Simulation summary

Calculations on CuNiO2 (space group C2/m) (+1% biaxial strain in the (001) plane) with r²SCAN (remark: doubtful; without LO-TO splitting) yield a highest zone-center phonon of 545 cm-1. With LDA, we obtain for Pb2BiNbO6 (space group C2/m) a formation energy of -1.98 eV/atom. With HISS, we obtain for Cu2HgGeS2Te2 (space group Fmm2) a volume of 24.1 Å³/atom. With Stillinger-Weber (force field), we obtain for ordered Cd0.25Hg0.5Zn0.25Te (space group P-4m2) (+2% biaxial strain in the (110) plane, other dimensions held) an energy relative to the unstrained cell of 7.684 meV/atom and a mean in-plane stress, positive in tension of 1.846 GPa. With MACE-MPA-0 (machine-learned potential), we obtain for ordered CuAlSe0.5S1.5 (space group C2) (remark: without LO-TO splitting) a highest zone-center phonon of 406 cm-1. With TM, we obtain for NbRu2In (space group Fm-3m) a volume of 15.8 Å³/atom. Calculations on Ta2Ni4AlGe5 (space group I4/mmm) with r²SCAN yield a density of 9.977 g/cm³, a mean distance to the nearest neighbour of 2.563 Å, a lattice constant a of 4.123 Å, a lattice constant c of 19.33 Å, a mean distance from Al to its 4 nearest neighbours of 2.499 Å and a mean distance from Ge to its 4 nearest neighbours of 2.523 Å. With r²SCAN, we obtain for ordered In0.25Ga0.5Al0.25As (space group Pmm2) a lowest optical phonon at the zone centre (negative if imaginary) of 56.93 cm⁻¹. Calculations on SiO2 (space group P6322) (+3.38% shear strain between [11-20] and [1-100]) with PET-OMat-S (machine-learned potential) yield an energy relative to the unstrained cell of 1.652 meV/atom and a shear stress of 1.124 GPa. Calculations on ordered Si0.25Ge0.75TeI (space group P1) with rVV10 (remark: doubtful: it relaxed to a cell whose proportions differ from the given one's by over 8%) yield a bulk modulus of 21 GPa. With v2-sregTM, we obtain for C16 Zr2Ni (+1.5% uniaxial strain along [110]) a density of states within about 0.2 eV of the Fermi level of 1.030 states/eV per atom. Calculations on KIn4I5 (space group I4/m) with HSE06 yield a calculated band gap of 2.24 eV. Calculations on Na2PdH6 (space group Fm-3m) with MS0 yield a formation energy of -0.30 eV/atom. Calculations on L12 zirconium trialuminide with HSE06 yield a volume of 17.0 Å³/atom. Experimentally, ZrAl3 (I4/mmm) has a volume of 17.34 Å³/atom (diffraction). Calculations on hafnium ditelluride (HfTe2) (space group P6_3mc) with LDA yield a lowest optical phonon at the zone centre (negative if imaginary) of 21.90 cm⁻¹. Calculations on Au2Sn (space group I4/mmm) with HSE12+SOC (remark: doubtful) yield a mean Fermi velocity of 13.06 10⁵ m/s. With PET-OMAD-S (machine-learned potential), we obtain for BiGaO3 (space group R3c) a shear modulus (Hill average) of 45.02 GPa, a Young's modulus (Hill average) of 120.0 GPa, an elastic constant C11 of 240.1 GPa, an elastic constant C12 of 128.7 GPa, an elastic constant C13 of 54.00 GPa and an elastic constant C33 of 165.9 GPa. With N12, we obtain for Sr2Pd (space group Fm-3m) a volume of 34.3 Å³/atom. With HSE06, we obtain for LaCu4In (space group F-43m) a calculated smallest direct gap of 0.674 eV and a hole mass (harmonic mean over directions) of 0.171 m_e. With PET-OMAD-S (machine-learned potential), we obtain for AgTlSe (space group Pnma) (-2.4% biaxial strain in the (010) plane, other dimensions held) an energy relative to the unstrained cell of 9.207 meV/atom and a mean in-plane stress, positive in tension of -2.780 GPa. With PBEsol, we obtain for Sr6ZrO8 (space group Fm-3m) (+4.5% uniaxial strain along [111], other dimensions held) (remark: without LO-TO splitting) a highest zone-center phonon of 550 cm-1. Calculations on Mg6SSe2Te3 (space group Pm) (-1.2% biaxial strain in the (100) plane) with PBE0 yield a calculated smallest direct gap of 3.472 eV. With r2SCAN+D4, we obtain for ordered Hg0.2Zn0.8Se0.4Te0.6 (space group R3m) (+2.4% uniaxial strain along [11-20]) an energy relative to the unstrained cell of 2.836 meV/atom and a uniaxial stress, positive in tension of 1.381 GPa. With r²SCAN, we obtain for WSi (space group P213) a Poisson's ratio (Hill average) of 0.252, a longitudinal speed of sound in a polycrystal of 6.039 km/s, a transverse speed of sound in a polycrystal of 3.477 km/s and an elastic Debye temperature of 472.8 K. With r²SCAN, we obtain for MgSbSe2I (space group C2/m) (+1.6% uniaxial strain along [100]) a volume of 28.7 Å³/atom. Calculations on ordered Cs0.5Rb1.5Se (space group P-4m2) with Hartree-Fock yield a calculated band gap of 7.49 eV. Calculations on Ba2MnTeO6 (space group Fm-3m) with HSE06 (remark: not the ground state) yield a calculated band gap of 2.32 eV. Calculations on ordered Mg0.5Cd0.5Pt (space group I4/mmm) with vdW-DF3-opt1 yield a volume of 16.2 Å³/atom. With MACE-MPA-0+D3(BJ) (machine-learned potential), we obtain for alpha-quartz germania (space group P3_121) (-1.6% uniaxial strain along [1-100]) an energy relative to the unstrained cell of 0.644 meV/atom and a uniaxial stress, positive in tension of -0.949 GPa. Calculations on KTaAs2 (space group I-42d) (+0.8% biaxial strain in the (001) plane) with HSE06 yield a calculated band gap of 1.00 eV. Calculations on luzonite-type In0.25Ga0.75As with PBEsol (remark: without LO-TO splitting) yield a highest zone-center phonon of 248 cm-1. With SevenNet-l3i5 (machine-learned potential), we obtain for Al3B2As5 (space group R3m) a lowest optical phonon at the zone centre (negative if imaginary) of 46.09 cm⁻¹.